Simulation summary

Calculations on Ti2CoCu (P4/mmm) (-0.5% biaxial strain in the (100) plane) with DFT-PBEsol (remark: doubtful) yield a net spin moment of 0.07 Bohr magnetons per atom.
Calculations on Sc3Al2N5 (I4/mmm) with DFT-PBEsol (remark: doubtful: it includes the strain energy of another functional's geometry) yield a ΔE_f of -1.73 eV/atom.
With PET-OMat-S (machine-learned potential), we obtain for GeSnPCl (R3m, #160) (remark: doubtful: it relaxed to a cell whose proportions differ from the given one's by over 8%) a c44 of 10.63 GPa.
Calculations on TaRuGe (P4/nmm, #129) with DFT-PBE yield a ΔE_f of -0.14 eV/atom.
With DFT-PBEsol, we obtain for ScIn2N3 (Cmc2_1, #36) (-0.5% uniaxial strain along [001]) an average volume per atom of 15.2 Å3/atom.
Calculations on InAlCO (P3m1, #156) (+2.4% biaxial strain in the (0001) plane) with DFT-PBEsol yield a cell length a of 3.501 Å, a lattice constant c of 5.283 Å, a volumetric mass density of 5.028 g/cm³, a mean nearest-neighbour (NN) spacing of 2.001 Å, a smallest first-neighbour distance of aluminum of 1.904 Å and a maximum first-shell bond length around aluminum of 2.056 Å.
Calculations on 2H-SiC (P63mc) (started as wurtzite) with DFT-PBE yield an energy per atom referenced to form 1 in space group P63mc of 3.29 meV per atom.
With MACE-MPA-0+D3(BJ) (machine-learned potential), we obtain for AlB3N4 (Imm2) (at 1 GPa) an average volume per atom of 9.7 Å3/atom.
With PET-OMat-S (machine-learned potential), we obtain for NiAl5 (C2/m) (+3% biaxial strain in the (001) plane) an average volume per atom of 15.2 Å3/atom.
With DFT-PBE, we obtain for Co2PtPd (P4mm, #99) (-2.4% biaxial strain in the (110) plane) an average volume per atom of 13.1 Å3/atom.
With PBE0, we obtain for InScN2 (P3m1) (P3m1 order with 12% unlike pairs) a calculated electronic band gap of 1.95 eV.
With MACE-MPA-0 (machine-learned potential), we obtain for RbMgBO3 (P6_3/mmc, #194) a lowest zone-center optical phonon frequency (negative if imaginary) of 86.40 cm^-1.
Calculations on YF3 (Pm-3m) (started as R32) with GW (G₀W₀@PBE) yield a calculated electronic band gap of 10.82 eV.
With DFT-PBE, we obtain for ZrSi3Ge4 (Cm) a ΔE_f of -0.03 eV/atom.
Calculations on Sn2Si3Ge5 (Imm2) with SevenNet-0 (machine-learned potential) yield an arithmetic mean of the Voigt and Reuss shear moduli of 16.62 GPa, a Young's modulus (Voigt–Reuss–Hill average) of 45.22 GPa, an isotropic Poisson ratio (VRH) of 0.360, a hardness (Vickers, empirical estimate) of 2.510 GPa, an aggregate compressional wave velocity V_P of 4.058 km/s and a speed of sound (shear waves, polycrystal) of 1.898 km/s.
Calculations on Zn3TlPAs2 (P-6m2) with optB88-vdW yield an average volume per atom of 22.9 Å3/atom.
With DFT-PBE, we obtain for a freestanding sheet of Cu2WS2Se2 (-1.6% biaxial strain in its plane) (remark: doubtful) a valence band maximum below the vacuum level of 5.50 eV.
When MoN (phase not stated) is measured, the formation enthalpy is -70 kJ/mol. With vdW-DF-cx, we obtain for MoN (P63/mmc) (remark: doubtful: it includes the strain energy of another functional's geometry) a ΔE_f of -0.83 eV/atom.
With DFT-r2SCAN, we obtain for SnGeSi (Imm2, #44) an average volume per atom of 25.4 Å3/atom.
With MACE-MPA-0 (machine-learned potential), we obtain for HgMg2S3 (P6_3mc, #186) a c44 of 14.53 GPa.
In the lab, MgSiAs2 (I-42d) shows a band gap of 1.83 eV. With DFT-r2SCAN, we obtain for MgSiAs2 (Pna2_1, #33) a calculated min. direct gap of 1.956 eV.
When CaSe (Fm-3m) is measured, the band gap is 3.85 eV. Calculations on rock-salt CaSe (Fm-3m) with GW (G₀W₀@PBE) yield a calculated electronic band gap of 3.87 eV.
Calculations on LaNiSi (I4_1md, #109) (-3% biaxial strain in the (001) plane) with WC yield an average volume per atom of 19.1 Å3/atom.
Experimentally, GaP (P63mc) has a band gap of 2.19 eV (nanostructure, film, 10 K, photoluminescence excitation). With RPBE, we obtain for wurtzite GaP a calculated electronic band gap of 1.37 eV.
In experiments on HgS (F-43m), the volume is 25.05 Å³/atom (diffraction). With DFT-PBEsol, we obtain for HgS (P63mc) an average volume per atom of 25.5 Å3/atom.
Calculations on NaAgCl2 (P-3m1, #164) (-2.25% biaxial strain in the (0001) plane) with DFT-PBE yield a m_e* of 0.40 m_0.
Calculations on TiCo6Ge3Si3 (P6mm, #183) with DFT-PBE (remark: doubtful: it includes the strain energy of another functional's geometry) yield a ΔE_f of -0.37 eV/atom.
With DFT-PBE, we obtain for InYSc2N4 (Pmm2) a m_e* of 0.35 m_0.
In experiments on ScAlO3 (perovskite, Pnma), the density is 4.28 g/cm³. Calculations on ScAlO3 (R3c, #161) with DFT-PBE yield a cell length a of 5.111 Å, a lattice constant c of 13.32 Å, a volumetric mass density of 3.963 g/cm³, a mean nearest-neighbour (NN) spacing of 1.928 Å, a smallest first-neighbour distance of aluminum of 1.891 Å and a maximum first-shell bond length around aluminum of 1.995 Å.
Calculations on TaNbV2N4 (Pmm2, #25) (+1% biaxial strain in the (001) plane) with DFT-PBE yield an average volume per atom of 10.0 Å3/atom.
Calculations on GaAs (P6_3/mmc, #194) (at 12 GPa) with DFT-PBEsol yield a volumetric change of -11.00 %.
Calculations on Sc2InN3 (P-3m1, #164) (+2% uniaxial strain along [0001]) with DFT-HSE06 yield a calculated min. direct gap of 3.231 eV.